We ran PET-OMat-S (machine-learned potential) on tetragonal AgMnAuAsTe4 (I-4, tetragonal) and found that its V/N is 31.9 Å3/atom.
When cubic double perovskite Sr2ZnWO6 is calculated with PBEsol, the V/N is 12.4 Å3/atom. In experiments on Sr2ZnWO6 (Fm-3m), the volume is 12.59 Å³/atom (diffraction).
We ran r²SCAN on tetragonal TaRu (at 8 GPa) and found that its V/N is 15.4 Å3/atom. In the lab, TaRu (P4/mmm) at ambient pressure shows a volume of 15.96 Å³/atom (diffraction).
When Cd2Zn2Se3Te (C2) (+0.5% biaxial strain in the (001) plane) is calculated with PET-MAD-S 1.6 (machine-learned potential), the V/N is 27.2 Å3/atom.
We ran PBEsol on half-Heusler TiPtGe (F-43m) and found that its V/N is 17.3 Å3/atom.
We ran PBEsol on B2 PdAl (Pm-3m, cubic) (-0.5% [111] uniaxial strain) and found that its V/N is 14.1 Å3/atom.
When rhombohedral CoAg (R-3m, rhombohedral) (AFM, alternating (11-20) planes) is calculated with PBEsol, the V/N is 13.6 Å3/atom.
We ran GFN1-xTB (tight binding) on wurtzite GaP (P63mc) (at 6 GPa) and found that its V/N is 20.9 Å3/atom. Experimentally, GaP (F-43m) at ambient pressure has a volume of 20.24 Å³/atom (diffraction).
We ran PET-OMat-S (machine-learned potential) on Pt2S2SeTe (P21/m) (remark: doubtful: it relaxed to a cell whose proportions differ from the given one's by over 8%) and found that its V/N is 23.3 Å3/atom.
When tetragonal WMn2Ge (P4/mmm, tetragonal) ((001) biaxial strain, ε = +2.25%) is calculated with r²SCAN, the V/N is 12.9 Å3/atom.
When triclinic CuAgCdSnSe2Te2 (P1, triclinic) is calculated with PET-MAD-S 1.6 (machine-learned potential), the V/N is 29.0 Å3/atom.
When delafossite CuAlO2 (R-3m) (-2% uniaxial strain along [0001]) is calculated with PET-MAD-S 1.6 (machine-learned potential), the V/N is 9.8 Å3/atom. Experimentally, unstrained CuAlO2 (R-3m) has a volume of 10.04 Å³/atom (diffraction).
We ran PBEsol on TiZrO4 (C2/m) (-1.5% uniaxial strain along [001]) and found that its V/N is 13.2 Å3/atom.
When tetragonal Pd2AgCu3 (P4/mmm, tetragonal) is calculated with PBEsol, the V/N is 13.3 Å3/atom.
We ran r2SCAN+D3(BJ)-ATM on triclinic C10H18Br2N4S2Sn (P-1, triclinic) and found that its V/N is 11.3 Å3/atom. As measured, it has a volume of 11.75 Å³/atom (293 K, diffraction).
We ran rev-vdW-DF2 on α-SeO2 (at 3 GPa) and found that its V/N is 13.5 Å3/atom. Experimentally, SeO2 (P42/mbc) at ambient pressure has a volume of 14.75 Å³/atom (286 K, diffraction).